Calculated properties

Formula, Symmetry, System, experiment, Functional, Remark, Calculated band gap [eV]
ordered Cd0.625Hg0.125Zn0.25Se, P3m1, under uniaxial strain of +2% in the [0001] direction, -, DFT (PBE), doubtful: the gap is so narrow that the bands may be crossed or inverted, 0.1
MgWO4, I41/amd, -, "MgWO4 (wolframite, P2/c): band gap = 4.06 eV (direct, optical absorption)", HSE06 hybrid DFT, -, 5.8
ordered LiTa0.5Nb0.5O3, R3, -, -, HSE06@PBE, -, 6.0
NbCl4, C2/m, under 0.5 GPa pressure, -, DFT-LDA, -, 0.8
InAlN2, R-3m, -, "Al0.5In0.5N (alloy, wurtzite, P63mc): optical gap = 2.56 eV (film, sputtered on sapphire, degenerate n-type 10^20-10^21 cm-3, Burstein-Moss shifted)", GW (G0W0@PBE), -, 2.6
RbCOF3, P21/c, -, -, r2SCAN meta-GGA, -, 7.2
ordered MoS1.5Se0.5, P3m1, -, "MoS1.5Se0.5 (alloy, P63/mmc): optical gap = 1.79 eV (1 layer, photoluminescence)", DFT (PBE), -, 0.7
LiCaInF6, P-31c, -, -, PBE0@PBE, -, 8.5
TaZr2C2N, P3m1, -, -, DFT-LDA, -, 0.0
hexagonal delafossite CuScO2, -, -, CuScO2 (phase not stated): optical gap = 3.3 eV, AM05, -, 2.4
Sb2STe2, -, sheet, -, PW91, -, 0.9
In2AlSb3, P3m1, -, -, DFT-LDA, -, 0.2
MgCo2, P63/mmc, non-spin-polarized, -, DFT (PBE), -, 0.0
ordered PbZr0.5Hf0.5O3, R3m, under uniaxial strain of -0.8% in the [0001] direction, -, r2SCAN meta-GGA, -, 3.5
Na2HfMoO6, R3, +1% uniaxial strain along [1-100], -, DFT (PBEsol), -, 1.8
PbZrO3, Pm-3m, on the lattice of PbTiO3, -, DFT (PBEsol), -, 2.3
6H-SiC, P63mc, started as P63mc, "band gap = 3.02 eV (6H, indirect)", r2SCAN meta-GGA, -, 2.4
ordered Mg0.25Zn0.75O, P-43m, under uniaxial strain of +1.5% in the [001] direction, "Mg0.25Zn0.75O (alloy, P63mc): band gap = 3.83 eV (film, optical absorption)", DFT (PBE), -, 1.2
ordered Sc0.75Al0.125In0.125N, P2/m, under uniaxial strain of -0.5% in the [010] direction, -, DFT (PBE), -, 0.6
SrZn2N2, P2/m, under uniaxial strain of +0.8% in the [100] direction, unstrained SrZn2N2 (P-3m1): band gap = 1.6 eV (powder), r2SCAN meta-GGA, -, 0.0
BiBO3, Pnma, under 3 GPa pressure, -, DFT (PBEsol), -, 3.0
α-Zn3P2, -, -, "band gap = 1.5 eV (tetragonal, direct)", HSEsol, -, 1.1
YGaN2, P-4m2, -, -, HSE06@PBE, -, 1.6
LaYSc2O6, R32, -, -, LAK, -, 4.7